CaInAlSe$_{4}$ [I-4], biaxial ε$_{∥}$ = -1%, (100) plane; r2SCAN; harmonic average of the effective mass of holes over crystal directions 1.176 mₑ; E$_{strained}$ − E$_{unstrained}$ 0.822 meV per atom; mean in-plane stress σ$_{∥}$ (positive = tensile) -0.417 GPa
KNi$_{2}$IO$_{6}$ [R3]; HSE06 (remark: not the ground state); cell volume per atom 12 A^3/atom
NiZn13 [C2/m]; HSE06; formation energy per atom -0.1 eV/atom
NiZn$_{2}$Cu$_{5}$ [Pmmm]; SG4; average DOS within approximately ±0.2 eV of the Fermi level 0.371 states/eV per atom
C$_{7}$H$_{10}$O$_{5}$ [P1]; rVV10 (remark: doubtful); harmonic average of the effective mass of holes over crystal directions 5.200 mₑ
Ta$_{8}$Pb [I4/mmm]; vdW-DF-cx; average DOS within approximately ±0.2 eV of the Fermi level 1.027 states/eV per atom
Ba$_{2}$MgF$_{6}$ [I4/mmm], under +2.25% shear between [001] and [100]; PBEsol; E$_{strained}$ − E$_{unstrained}$ 0.839 meV per atom; τ 0.818 GPa
Ba$_{2}$ZnSeO$_{6}$ [Fm-3m]; HSEsol; calculated band-gap energy 1.6 eV
Sc$_{3}$As$_{2}$Se [P6$_{3}$/mmc], under uniaxial strain of +3% in the [0001] direction, other dimensions fixed; mBEEF; average DOS within approximately ±0.4 eV of the Fermi level 0.346 states/eV per atom
Pb$_{2}$AlNbO$_{6}$ [Fm-3m], uniaxial strain ε = -1.2% along [110]; DD-RSH-CAM; calculated band-gap energy 4.4 eV
L21 MnCo$_{2}$Si, biaxial ε$_{∥}$ = +1%, (111) plane; r2SCAN; magnetization M 1.2 μB/atom [experimental value: unstrained MnCo2Si (L2_1 full Heusler, Fm-3m): saturation moment per atom 1.268 μB (4 K, neutron diffraction)]
Ni$_{3}$Li [Pmm2]; PBEsol; cell volume per atom 10 A^3/atom
V$_{3}$GaC [Cmcm], under an applied pressure of 3 GPa; r2SCAN; lattice constant a 2.964 Å; lattice parameter b 10.10 Å; lattice constant c 7.912 Å; D$_{calc}$ 6.581 g/cm³; mean NN distance 2.115 Å; minimum distance from C to its nearest neighbors 2.003 Å
SrCrO$_{4}$ [Pnma], lattice parameters set to BaCrO$_{4}$ values; r2SCAN; mean NN distance 1.819 Å; mean distance between the strontium site and the 12 closest atoms 2.973 Å
Ga$_{2}$AlPAs$_{2}$ [Imm2]; PBEsol; formation energy per atom -0.4 eV/atom
Pd$_{8}$Sn$_{3}$ [C2/m]; r²SCAN+D3(BJ)-ATM (remark: doubtful: the average over energy may be far from the value at the Fermi level itself, and can even change the other way); average DOS within approximately ±0.4 eV of the Fermi level 0.389 states/eV per atom
ordered CdS0.2Se0.2Te0.6 [No. 8], +3% biaxial strain in the (001) plane; PET-OMat-S (machine-learned potential); cell volume per atom 33 A^3/atom
FeIn$_{3}$ [P4$_{2}$/mnm], lattice parameters set to RuIn$_{3}$ values; r2SCAN; magnetization M 0.5 μB/atom
BaLaNSe [Pca21]; PBEsol; calculated minimum direct energy gap 1.123 eV
KAsS3 [Immm]; PBEsol (remark: doubtful); harmonic average of the effective mass of holes over crystal directions 0.789 mₑ
MgMnMo$_{2}$O$_{8}$ [P2], biaxial ε$_{∥}$ = +0.5%, (010) plane; r2SCAN; conduction-band effective mass 1.49 mₑ
ZnS [P3m1]; PBEsol; cell volume per atom 19 A^3/atom [experimental value: ZnS (10-layer polytype, P63mc): volume 19.76 Å³/atom (diffraction)]
AlSb$_{2}$GaN$_{4}$ [I-4]; PET-OMat-S (machine-learned potential); cell volume per atom 15 A^3/atom
InAlAsSb [P4/mmm]; PBEsol+SOC; average DOS within approximately ±0.2 eV of the Fermi level 0.509 states/eV per atom; avg. Fermi velocity v$_{F}$ 7.549 10⁵ m/s